Mo(100)|CaO|MnO|CaO at +1.5% strain | PBE | work function 1.46 eV | energy of ordering (ΔE_order) 80.0 meV | film stress–thickness product -9.73 N/m | interfacial separation energy 1.72 J/m^2
HfMoGe [Pnma] | r²SCAN | ΔH_f -0.59 eV atom⁻¹
CaCu2 [Imma], interstitial H | r²SCAN | E_b of one added H atom 0.19 eV | ΔV on adding one H atom 3.1 Å^3 | change in total magnetic moment of the cell on adding one H atom 0.00 Bohr magnetons
Ruddlesden-Popper Cs₂CdCl₄ | r²SCAN | ΔH_f -1.94 eV atom⁻¹ [measured: formation enthalpy -1326 kJ/mol (powder, 298.1 K, solution calorimetry)]
cubic perovskite RbMgF₃ | r²SCAN | mass per unit volume 4.14 g/cm³ | energy relative to competing phases -17 meV atom⁻¹ | E_coh 4.56 eV atom⁻¹
CaNi₄Zn₂ [P4₂/mnm] | r²SCAN | volume per atom 13.9 Å3/atom
LaSI [P4/nmm] | r²SCAN+D4 | mass per unit volume 5.36 g/cm³ | energy relative to competing phases 22 meV atom⁻¹ [measured: LaSI (orthorhombic, Pbca): density 5.18 g/cm³ (X-ray density)]
Ba₅Nb₂O₁₀ [C222₁] | r²SCAN | mass per unit volume 5.86 g/cm³ | E_coh 6.12 eV atom⁻¹
aluminum-doped 4H-SiC with a doping concentration of 10^18.4 cm⁻³, grown at 1600 °C and anion share 1 | r²SCAN | log₁₀ of the hole density in cm⁻³ 17.75 | acceptor ionization energy 0.160 eV | μ − μ_sat -1.16 eV
Sr₃YGaO₆ [R3̄c] | r²SCAN | net spin moment 0.00 μ_B/atom
C15 ScIr₂ [Fd3̄m] | PBE | ΔH_f -0.74 eV atom⁻¹ [measured: formation enthalpy -198.9 kJ/mol, or -0.6872 eV/atom (powder, direct synthesis calorimetry)]
TlNi₂S₂ [I4/mmm] | r²SCAN | mass per unit volume 6.99 g/cm³ | energy relative to competing phases 58 meV atom⁻¹ | E_coh 3.85 eV atom⁻¹ | electronic density of states at the Fermi level N(E_F) 0.75 per eV per atom